Calculated properties

| compound | symmetry | system | measured | theory | remark | top optical phonon [cm-1] |
|---|---|---|---|---|---|---|
| antiperovskite Ca3PbO | Pm-3m | - | - | PET-OMAD-S (machine-learned potential) | without LO-TO splitting | 280 |
| CrTiSiN | No. 160 | - | - | MACE-MPA-0 (machine-learned potential) | without LO-TO splitting | 347 |
| NiSi (nickel silicide) | No. 59 | - | NiSi (Pnma): highest zone-centre phonon 398 cm⁻¹ (film, Raman scattering at room temperature) | r2SCAN meta-GGA | without LO-TO splitting | 422 |
| Al4P3As | P-4m2 | +1.5% biaxial strain in the (001) plane | - | DFT (PBE) | without LO-TO splitting | 439 |
| baddeleyite-type TiO2 | P21/c | - | TiO2 (rutile, P42/mnm): highest zone-centre phonon 24.78 THz, or 826.6 cm⁻¹ (B2g mode, Raman scattering) | MACE-MPA-0 (machine-learned potential) | without LO-TO splitting | 727 |
| Pb2ZrTiO6 (lead zirconium titanium oxide) | No. 99 | - | - | DFT (PBEsol) | without LO-TO splitting | 763 |
| Sn2ZrTiO6 (tin zirconium titanium oxide) | No. 25 | - | - | MACE-MPA-0 (machine-learned potential) | without LO-TO splitting | 792 |
| Hg2SSe | P3m1 | - | - | DFT-LDA | without LO-TO splitting | 254 |